Calculated properties

orthorhombic CrMo₂TiB₄ (No. 38), +2% biaxial strain in the (100) plane
functional: r²SCAN
net moment: 0.25 μB per atom

hexagonal AlNb (No. 187)
functional: LAK
calculated band gap: 0.00 eV

monoclinic NiPdPtFe (No. 10), +4.5% uniaxial strain along [100]
functional: LDA
net moment: 1.09 μB per atom

orthorhombic CrTiB₃ (No. 63), on the lattice of TiMoB3
functional: PBEsol
net moment: 0.23 μB per atom

monoclinic Lu₂YLaO₆ (No. 6), -1% uniaxial strain along [100]
functional: revTPSS
remark: doubtful
hole mass (harmonic mean over directions): 0.998 m_e

Pt3Pd4NiSi8 (Pm), +1.5% uniaxial strain along [100]
functional: WC
density of states within about 0.4 eV of the Fermi level: 0.255 states/eV per atom

δ-NbN, at 1.5 GPa
functional: r²SCAN
density of states within about 0.2 eV of the Fermi level: 0.500 states/eV per atom
mean Fermi velocity: 8.146 10⁵ m/s

tetragonal SiSH₂ (No. 123)
functional: PBE
remark: doubtful; without LO-TO splitting
top optical phonon: 1348 cm⁻¹

Lu4Ti3O12 (R-3)
functional: HSE06
calculated band gap: 4.24 eV

CoCu (P2/m)
functional: LDA
net moment: 0.75 μB per atom

VCrO₄-III
functional: r²SCAN+rVV10
remark: not the ground state
largest spin moment on one atom: 2.785 μB
measured: ordered moment = 2.1 μB (powder, for Cr, 4.2 K, low-resolution neutron diffraction)

tetragonal TiSnBa₂O₆ (No. 123)
functional: rigid-ion Morse (force field)
volume: 13.4 Å³ per atom

trigonal GaIn₃Te₂Se₂ (No. 156), -0.5% biaxial strain in the (0001) plane
functional: PBE+D3(BJ)
volume: 30.8 Å³ per atom

CdZnTe2 (P3m1), +1.5% uniaxial strain along [11-20]
functional: PET-MAD-S 1.6 (machine-learned potential)
volume: 31.9 Å³ per atom

CoNiGeSi (P21), -2.4% uniaxial strain along [100]
functional: LDA
calculated band gap: 0.00 eV

monoclinic NiIrRu₂ (No. 10), at 10 GPa
functional: PBEsol
density of states within about 0.2 eV of the Fermi level: 1.160 states/eV per atom
mean Fermi velocity: 4.032 10⁵ m/s

orthorhombic CuInO (No. 39), -1% uniaxial strain along [100]
functional: PBE
density of states within about 0.4 eV of the Fermi level: 0.196 states/eV per atom
energy relative to the unstrained cell: 0.089 meV/atom
uniaxial stress, positive in tension: -0.138 GPa

tetragonal Bi₂O₂Se (No. 139), -3% uniaxial strain along [001]
functional: HSE06@PBE
calculated band gap: 1.05 eV

tetragonal PdCoMn (No. 107)
functional: PBE
density of states within about 0.2 eV of the Fermi level: 1.202 states/eV per atom
mean Fermi velocity: 2.460 10⁵ m/s
spin polarisation near the Fermi level: -13.66 %
largest spin moment on one atom: 3.292 μB

monoclinic Co₃RuGe₂Si₂ (No. 8), -1% biaxial strain in the (001) plane
functional: PBEsol
density of states within about 0.2 eV of the Fermi level: 0.569 states/eV per atom
energy relative to the unstrained cell: 2.537 meV/atom
mean in-plane stress, positive in tension: -3.338 GPa

matlockite (PbFCl), +3% biaxial strain in the (001) plane
functional: RPBE
calculated smallest direct gap: 3.642 eV
measured: unstrained PbFCl (P4/nmm): band gap = 5.2 eV (single crystal, reflection spectroscopy)

hexagonal TaNb₄N₅ (No. 187), +1% uniaxial strain along [0001]
functional: PBE
density of states within about 0.2 eV of the Fermi level: 0.088 states/eV per atom

cubic BiFeSrBaO₆ (No. 216)
functional: r²SCAN
remark: not the ground state; doubtful
density of states within about 0.2 eV of the Fermi level: 0.062 states/eV per atom
spin polarisation near the Fermi level: 45.12 %

CuGaAsCl, sheet
functional: PBE
remark: doubtful
work function: 4.56 eV